## Ce$_2$ZnSb$_4$ [P$\bar{4}$m2, no. 115]
DFT-r2SCAN results
volume: 28.0 Å³/atom

## TiMn2GaC2 [P63/mmc]
DFT-r2SCAN results
volume: 11.0 Å³/atom

## Zn$_3$BeSe$_4$ [I$\bar{4}$2m, no. 121]
DFT-HSE06 results
volume: 21.5 Å³/atom

## Sr2Ga3Sn [P6/mmm]
DFT-r2SCAN results
volume: 27.2 Å³/atom

## Ti3WC4 [R-3m]
DFT-r2SCAN results
volume: 10.2 Å³/atom

## KO12Sb3Zn4 [R3, #146]
DFT-r2SCAN results
volume: 12.6 Å³/atom
lab value: volume 12.44 Å³/atom (293 K, diffraction)

## ZnGa$_2$GeN$_4$ [I$\bar{4}$2m, no. 121]
HSE06+D3 results
volume: 11.1 Å³/atom

## lithium lanthanum selenide LiLaSe2 [R-3m, #166]
DFT-HSE06 results
volume: 25.9 Å³/atom

## La$_3$Sn [Pm$\bar{3}$m, no. 221]
r2SCAN+rVV10 results
volume: 31.4 Å³/atom
lab value: volume 33.65 Å³/atom (diffraction)

## NaTa$_3$O$_8$ [P2$_1$/c, no. 14]
DFT-HSE06 results
volume: 12.1 Å³/atom
lab value: NaTa3O8 (Ibam): volume 11.05 Å³/atom (diffraction)

## K2ZnSi2O6 [C2221]
DFT-r2SCAN results
volume: 14.2 Å³/atom
lab value: volume 14.29 Å³/atom (293 K, diffraction)

## Pb3ZrTi2O9 [Pmm2]
DFT-r2SCAN results
volume: 13.6 Å³/atom